## CoNiGe4 (R-3m)
SevenNet-l3i5 (machine-learned potential) results
mean atomic volume: 15 Å3/atom

## HgPSe3 (C2/m), -1% biaxial strain in the (001) plane
PET-MAD-S 1.6+D3(BJ) (machine-learned potential) results
mean atomic volume: 25 Å3/atom
expt.: unstrained HgPSe3 (C2/c): volume 25.06 Å³/atom (diffraction)

## ordered Al0.75In0.25P (P-43m), +1% [001] uniaxial strain
PBEsol results
mean atomic volume: 22 Å3/atom

## WC-type MoN (P-6m2), +0.8% biaxial strain in the (0001) plane
r²SCAN results
mean atomic volume: 10 Å3/atom
expt.: unstrained MoN (P63mc): volume 10.01 Å³/atom (diffraction)

## Fe5Co4Pd (P4/mmm)
PBEsol results
mean atomic volume: 11 Å3/atom

## Lu (P63/mmc)
PBEsol results
mean atomic volume: 27 Å3/atom
expt.: volume 29.50 Å³/atom (diffraction)

## ordered In0.75Ga0.25N (P-43m), biaxial ε∥ = -0.75%, (001) plane
PBEsol results
mean atomic volume: 14 Å3/atom

## LiMnTiF6 (P321)
PBE+U results
mean atomic volume: 12 Å3/atom

## ordered Sc1.5Al1.5YN4 (Cm), biaxial ε∥ = -0.8%, (010) plane
PET-OMat-S+D3(BJ) (machine-learned potential) results
mean atomic volume: 11 Å3/atom

## AgInCr2O8 (I-4), +0.8% biaxial strain in the (001) plane
PBE results
remark: doubtful
mean atomic volume: 12 Å3/atom

## stishovite (silicon(IV) oxide) (P4_2/mnm), +3% [110] uniaxial strain
non-SCC DFTB (tight binding) results
mean atomic volume: 8 Å3/atom
expt.: unstrained SiO2 (P42/mnm): volume 7.75 Å³/atom (diffraction)

## Nb3MoO8 (Cmmm), -2% biaxial strain in the (100) plane
PBEsol results
remark: doubtful
mean atomic volume: 11 Å3/atom